ordered Sn0.5Ge0.5Se0.5Te0.5 (R3m, No. 160), (11-20)-oriented surface, 8.3 Å thick film by HSE06 -> calculated smallest direct gap 1.116 eV
In2Ga2AlAs5 (Cm) by PW91 -> calculated smallest direct gap 0.218 eV
BiSb3S3Te3 (Cm), sheet, 1 layer by HSE06@PBE -> calculated smallest direct gap 1.427 eV
rock-salt BaS by HSE06@PBE -> calculated smallest direct gap 3.263 eV; vs measured: smallest direct gap 3.94 eV (NaCl type, single crystal, 2 K, direct gap at X point)
SiO2 (I-4, No. 82), (110)-oriented surface, 18.8 Å thick film by PBE0@PBE -> calculated smallest direct gap 6.458 eV; vs measured: bulk SiO2 (P42/mnm): optical gap 8.75 eV (single crystal, 290 K, optical absorption threshold)
MoSeTe (P63mc), sheet, 1 layer by PBE+D3(BJ) -> calculated smallest direct gap 1.389 eV
AlBN2 (Cm, No. 8), (010)-oriented surface, 6.8 Å thick film by optB88-vdW -> calculated smallest direct gap 1.817 eV
ZrO2, (010) film, about 8 Å thick, with Ti for the outermost Zr by revPBE -> calculated smallest direct gap 2.344 eV
ordered Sn0.5Ge0.5O2 (P21/c, No. 14) by RPBE -> calculated smallest direct gap 0.918 eV
zinc-blende GaN (F-43m), (110) surface, 7.9 Å film by HSE06@PBE -> calculated smallest direct gap 2.837 eV; vs measured: bulk GaN (zincblende, F-43m): band gap 3.3 eV (0 K)
orthorhombic MgSiN2 (Pna21), (010) surface, 16.2 Å film by PBE -> calculated smallest direct gap 3.211 eV; vs measured: MgSiN2 (Pna21): smallest direct gap 6.35 eV (film, optical transmittance)
InAs, thin film exposing the (110) face, around 9 angstroms thick, outermost arsenic swapped out for antimony by r2SCAN+rVV10 -> calculated smallest direct gap 0.934 eV